{"compound": "MnTiO3", "space_group": "Pnma", "method": "PET-OMat-S (machine-learned potential)", "remark": "not the ground state", "volume [Å³ per atom]": 10.6, "measured": "MnTiO3 (R-3): volume 10.89 Å³/atom (diffraction)"}
{"compound": "ordered IrAl0.5Ga0.5O4", "space_group": "#44", "method": "DFT-r2SCAN", "volume [Å³ per atom]": 10.0}
{"compound": "Pt3Ag", "space_group": "#166", "method": "DFT-PBEsol", "volume [Å³ per atom]": 15.3, "measured": "Pt3Ag (Pm-3m): volume 14.83 Å³/atom (diffraction)"}
{"compound": "YSc2N3", "space_group": "#129", "method": "PET-OMAD-S (machine-learned potential)", "volume [Å³ per atom]": 12.3}